Calculated properties

MACE-MPA-0 (machine-learned potential) predicts that TaAs (I41md) (-0.5% biaxial strain in the (001) plane) (remark: without LO-TO splitting) has a highest Γ-point phonon frequency of 261 1/cm. As measured, unstrained TaAs (non-centrosymmetric body-centred tetragonal, I41md) has a highest zone-centre phonon of 260.9 cm⁻¹ (single crystal, 300 K, polarized Raman scattering).
PBE+D3(BJ) predicts that Br4LaLi (R-3m) (remark: doubtful; without LO-TO splitting) has a highest Γ-point phonon frequency of 192 1/cm.